Sc2BiAs (P63/mmc) / r²SCAN / line resistivity at 8 nm linewidth and 300 K (square cross-section, r2SCAN): 56.6 μΩ·cm
RaNbO3 (R-3m) / PBEsol / ω$_{log}$: 29.6 meV / λ⟨ω²⟩: 401 meV²
BiNaS$_{2}$ (Cccm, no. 66) / r2SCAN+rVV10 / cell volume per atom: 23.2 Å3/atom
Au$_{2}$SO$_{4}$ (I4$_{1}$/a, no. 88) / r2SCAN+rVV10 / pressure dependence of the mean index of refraction d⟨n⟩/dP: 31.86 10⁻³ per GPa / stress-optical constant C$_{max}$: 74.3 per TPa / maximum acousto-optic figure of merit M$_{2}$ for longitudinal waves: 107.48 10⁻¹⁵ s³/kg / largest Brillouin scattering figure of merit n⁷p²/ρv: 611.4 10⁻⁹ m² s/kg
BeS (P4$_{2}$/mnm, no. 136) / HSE06 / computed band gap E$_{g}$: 4.28 eV; vs measured: BeS (F-43m): band gap = 5.5 eV
Ti$_{3}$Sc$_{2}$CN$_{4}$ (R$\bar{3}$m, no. 166) / r²SCAN / heat of formation: -1.67 eV per atom
ZrBrCl (P$\bar{3}$m1, no. 164) / HSE06 / computed band gap E$_{g}$: 0.99 eV
WSc$_{2}$O$_{6}$ (Pnma, no. 62) / r²SCAN / heat of formation: -3.16 eV per atom
KAlS2 (I4/mcm) / LDA / TD-DFT optical penetration depth δ$_{p}$ at λ = 30.4 nm: 104.2 nm / TD-DFT optical penetration depth δ$_{p}$ at λ = 58.4 nm: 16.3 nm / R(30.4 nm) from TDDFT: 0.44 % / R(58.4 nm) from TDDFT: 4.6 % / α⁻¹(30.4 nm)/α⁻¹(58.4 nm): 6.4
TiBeRb$_{2}$O$_{4}$ (F$\bar{4}$3m, no. 216) / r²SCAN / cell volume per atom: 15.6 Å3/atom
BeTe (F$\bar{4}$3m, no. 216) / HSE06 / computed direct gap E$_{g}$^dir: 4.49 eV; vs measured: smallest direct gap = 4.2 eV
ZrYSb (I4/mmm, no. 139) / PBEsol / mass density: 6.86 g/cm³ / total density of states (TDOS) at E$_{F}$: 0.92 per eV per atom
Nb$_{2}$O$_{5}$ (I$\bar{4}$m2, no. 119), spin-unpolarized / r²SCAN / heat of formation: -2.87 eV per atom; vs measured: Nb2O5 (phase not stated): formation enthalpy = -463.2 kcal/mol (298 K)
MgGeO$_{3}$ (R$\bar{3}$c, no. 167) / HSE06 / net magnetization: 0.00 μB per atom
hexagonal elpasolite AlNaCs$_{2}$F$_{6}$ (R$\bar{3}$m, no. 166) / r²SCAN / mass density: 4.37 g/cm³ / energy relative to competing phases: -28 meV per atom / atomization energy per atom: 4.57 eV per atom
Au$_{3}$KCs$_{2}$Sb$_{2}$ (R$\bar{3}$m, no. 166), temperature: 600, bands: hse06, doping: 20 / Boltzmann transport at a constant relaxation time (r2SCAN's bands fitted to HSE06's, with spin-orbit coupling) / n-type Seebeck coefficient S (CRTA, n = 10²⁰ cm⁻³, T = 600 K): -171 μV K⁻¹ / inertial (conductivity) effective mass at 600 K with 10²⁰ electrons/cm³: 0.73 m₀ / Fermi surface complexity factor at 600 K for an electron concentration of 10²⁰ cm⁻³: 1.2 / maximum n-type power factor at 600 K (τ = 10 fs): 26.7 μW/(cm K²) / n-type PF_max (best axis, 600 K, τ = 10 fs): 46.8 μW/(cm K²) / peak σS² along the most favorable axis relative to σS² along the least favorable axis at equal n-type doping (600 K): 2.5
cubic Rb2GeF6 (Fm-3m) / HSE06 / computed direct gap E$_{g}$^dir: 8.77 eV
Cd$_{2}$SiF$_{6}$ (R3m, no. 160) / G0W0@r2SCAN (with r2SCAN's spin-orbit coupling added) / computed min. direct gap (G0W0, incl. SOC): 4.87 eV / computed E$_{g}$,dir − E$_{g}$ (G0W0+SOC): 0.39 eV
Ca2Mn4As3P (P-3m1) / r2SCAN+rVV10 / effective mass of electrons: 1.17 m₀
LuCsGeO$_{4}$ (Pna2$_{1}$, no. 33) / r²SCAN / cell volume per atom: 20.7 Å3/atom
NaOCN (R3m, no. 160) / r²SCAN / cell volume per atom: 14.3 Å3/atom; vs measured: volume = 13.93 Å³/atom (diffraction)
AuNaF$_{4}$ (I4/mcm, no. 140), temperature: 300 / Boltzmann equation in PET-MAD, on a structure that the potential relaxed and DFT didn't / mean LTC at 300 K (phonon Boltzmann equation, machine-learned force field): 1.78 W/mK / lattice thermal conductivity (LTC) along the highest-LTC direction, MLFF-based BTE, 300 K: 1.82 W/mK / smallest eigenvalue of κ$_{lat}$ (ML potential, phonon BTE, T = 300 K): 1.70 W/mK / anisotropy factor κ$_{lat}$(max)/κ$_{lat}$(min) at T = 300 K from the BTE with MLIP force constants: 1.07 / orientation-averaged phonon thermal conductivity at 300 K excluding phonon-isotope scattering (BTE with MLIP force constants): 1.78 W/mK / average phonon linewidth as a percentage of frequency at 300 K from a BTE calculation with a machine learning potential (MLP): 4.6 %
SnSeS (P-3m1), temperature: 300 / Boltzmann equation in r2SCAN+rVV10 / average κ$_{L}$ at 300 K (BTE, r2SCAN): 7.94 W/mK / lowest principal lattice thermal conductivity at 300 K from the phonon Boltzmann equation with r2SCAN force constants: 0.80 W/mK / κ$_{lat}$ anisotropy (most conductive over least conductive direction) at T = 300 K in r2SCAN with a dispersion correction: 14.3 / r2SCAN+vdW average phonon linewidth-to-frequency ratio at 300 K: 1.9 % / wave-like tunneling fraction of the lattice thermal conductivity at 300 K from the Boltzmann transport equation with r2SCAN: 1 %
PdRuSc$_{2}$ (Fm$\bar{3}$m, no. 225) / r²SCAN / mass density: 7.31 g/cm³ / atomization energy per atom: 5.41 eV per atom / total density of states (TDOS) at E$_{F}$: 0.321 per eV per atom